compound  symmetry  functional  mean atomic volume [Å3/atom]  observed
SrPd2Ga5  Immm, orthorhombic  DFT-r2SCAN  18.8  -
LaY4Mg5  P4/mmm  DFT-r2SCAN  28.5  -
RbNpF6  R-3, rhombohedral  DFT-r2SCAN  17.2  -
sudburyite (PdSb)  P63/mmc  DFT-r2SCAN  20.6  volume = 20.10 Å³/atom (diffraction)